First-principles data

1. TaSrNO2 in Ima2: hybrid DFT (HSE06) calculated smallest direct gap 1.801 eV [experimental value: TaSrNO2 (tetragonal perovskite, I4/mcm): band gap 2.1 eV (powder, diffuse reflectance)]